DFT results

| Crystal | Symmetry | System | Functional | Remark | Result | experimental value |
|---|---|---|---|---|---|---|
| HfSiGe2 | P-4m2 | - | DFT-PBE | - | ΔHf 0.38 eV per atom | - |
| δ-MoN | P6_3mc | under uniaxial strain of +1% in the [0001] direction | DFT-PBE | doubtful | elastic strain energy 1.745 meV/atom | - |
| ordered W0.5Mo0.5NBr | P-6m2 | - | PBE+D3(BJ) | - | electronic DOS in a window of about ±0.2 eV centered on the Fermi energy 0.708 states/eV per atom | - |
| ordered AuGa1.5Al0.5P3 | Cm | - | PBE+D3 | - | electronic DOS in a window of about ±0.4 eV centered on the Fermi energy 0.270 states/eV per atom | - |
| SnSb2O6 | R3 | R3 ordering, 50% unlike pairs | DFT-r2SCAN | - | atomic volume 14.9 Å3/atom | - |
| TiTa3Co8 | P-4m2 | - | PET-OMat-S (machine-learned potential) | - | atomic volume 12.5 Å3/atom | - |
| HfSTe | - | atomically thin sheet, biaxially strained in plane by +1% | DFT-PBEsol | without LO-TO splitting | highest Γ-point phonon frequency 289 cm^-1 | - |
| TiVO4 | Pc | -3% biaxial strain parallel to (010) | PW91 | - | net magnetic moment μ 0.17 Bohr magnetons per atom | - |
| CuPt-ordered InP0.5As0.5 | R3m | under uniaxial strain of -1% in the [0001] direction | DFT-PBEsol | - | elastic strain energy 0.790 meV/atom; applied uniaxial stress (σ > 0 for tension) -0.947 GPa | - |
| CoNi2Si6 | I4/mmm | +0.5% biaxial strain parallel to (110) | SevenNet-l3i5 (machine-learned potential) | - | elastic strain energy 0.200 meV/atom; average in-plane stress (σxx + σyy)/2 (tensile > 0) 0.493 GPa | - |
| ordered NiGe0.5Si0.5 | P2_1/m | -0.8% biaxial strain parallel to (100) | MACE-MPA-0 (machine-learned potential) | - | elastic strain energy 0.852 meV/atom; average in-plane stress (σxx + σyy)/2 (tensile > 0) -1.325 GPa | - |
| ordered Sn0.25Si0.75O2 | Cmmm | under uniaxial strain of -1.2% in the [100] direction | DFT-PBEsol | without LO-TO splitting | highest Γ-point phonon frequency 898 cm^-1 | - |
| α-ZrSi | Pnma | +0.75% biaxial strain parallel to (010) | PET-OMAD-S (machine-learned potential) | - | atomic volume 17.5 Å3/atom | unstrained ZrSi (Pnma): volume = 17.41 Å³/atom (diffraction) |
| Cd2ZnN2 | I4/mmm | under uniaxial strain of -0.75% in the [110] direction | PET-OMAD-S (machine-learned potential) | - | elastic strain energy 0.213 meV/atom; applied uniaxial stress (σ > 0 for tension) -0.651 GPa | - |
| HfZrTiN3 | P-3m1 | P-3m1 order with 0% unlike pairs | DFT-PBE | - | electronic DOS in a window of about ±0.4 eV centered on the Fermi energy 0.338 states/eV per atom | - |
| ordered Co2Hf0.5Zr0.5Si2 | C2/m | -0.8% biaxial strain parallel to (001) | PET-OMat-S (machine-learned potential) | - | atomic volume 13.3 Å3/atom | - |